- La2ScInO6 in R-3: DFT-HSE06 calculated smallest direct gap 6.137 eV
- Sr2CuInO3S in P4/nmm, +1.6% biaxial strain in the (001) plane: DFT-HSE06 lowest optical phonon at the zone centre (negative if imaginary) -71.13 cm⁻¹
- HfFeIrZn in F-43m, on the lattice of TiFeIrZn: DFT (LDA) density of states within about 0.2 eV of the Fermi level 1.032 states/eV per atom, mean Fermi velocity 2.566 10⁵ m/s, spin polarisation near the Fermi level -37.39 %, largest spin moment on one atom 0.387 μB
- La2InGe in P4/mmm: WC formation energy -0.62 eV per atom
- NbCdBr4 in C2/m: vdW-DF-cx calculated band gap 0.00 eV
- BaPtGa in P-6m2: BLYP lowest optical phonon at the zone centre (negative if imaginary) 52.39 cm⁻¹
- AgAs2F12 in P-1: r2SCAN+D3(BJ) density 4.131 g/cm³, mean distance to the nearest neighbour 1.766 Å, lattice constant b 5.217 Å, lattice constant c 8.353 Å, mean distance from As to its 6 nearest neighbours 1.751 Å
- Ta5Zn in P-62m: DFT-r2SCAN formation energy 0.23 eV per atom
- HgPbSn2Te4 in P2/m: PET-OMAD-S (machine-learned potential) volume 30.6 Å³ per atom
- Sr2HgGe in Fm-3m: PET-OMAD-S (machine-learned potential) (remark: without LO-TO splitting) highest zone-center phonon 121 cm⁻¹
- TiSnS2Se2 in Pm: DFT-r2SCAN (remark: doubtful: it includes the strain energy of another functional's geometry) formation energy -0.87 eV per atom
- NaAlS2 in C2/c: DFT-HSE06 calculated smallest direct gap 4.590 eV
- Mg2ZrS2O2 in Cm: MACE-MPA-0 (machine-learned potential) transverse speed of sound in a polycrystal 3.047 km/s, elastic Debye temperature 386.7 K
- 2H-WSe2, +3% uniaxial strain along [11-20]: rev-vdW-DF2 (remark: without LO-TO splitting) highest zone-center phonon 297 cm⁻¹; vs experimental value: unstrained WSe2 (P63/mmc): highest zone-centre phonon 310 cm⁻¹ (resonant Raman scattering)
- AgHg2Ga in R3m: DFT-HSE06 formation energy 0.06 eV per atom
- stannite Cu2CdGeTe4, at 0.5 GPa: DFT-r2SCAN lowest optical phonon at the zone centre (negative if imaginary) 43.03 cm⁻¹
- Ag2Bi2SeSF4 in Amm2: GW (G₀W₀@r2SCAN) calculated band gap 3.44 eV
- Na2SeI4 in I4/mmm: DFT-PBEsol volume 36.1 Å³ per atom
- antifluorite Mg2Ge in Fm-3m: DFT-r2SCAN volume 21.4 Å³ per atom
- GaAlN2 in P3m1: SevenNet-l3i5+D3(BJ) (machine-learned potential) volume 10.9 Å³ per atom
- PdHgS2 in P3m1: DFT-PBEsol density 7.755 g/cm³, mean distance to the nearest neighbour 2.458 Å, lattice constant a 3.573 Å, mean distance from the Pd site to its 6 nearest neighbours 2.406 Å
- Cu3Si in P4/mmm: LDA (VWN) density of states within about 0.2 eV of the Fermi level 0.258 states/eV per atom, mean Fermi velocity 8.723 10⁵ m/s
- GeS2 in Pna21, on the lattice of SiS2: r2SCAN+D3(BJ) mean electronic relative permittivity 5.866, long-wavelength refractive index (mean over directions) 2.422; vs experimental value: unstrained GeS2 (amorphous): refractive index 2.1635 (at 532 nm)
- Al4AsSb3 in P-4m2: PET-OMAD-S (machine-learned potential) shear modulus (Hill average) 29.39 GPa, Young's modulus (Hill average) 74.75 GPa, elastic constant C11 99.43 GPa, elastic constant C12 23.13 GPa, elastic constant C13 41.67 GPa, elastic constant C33 79.34 GPa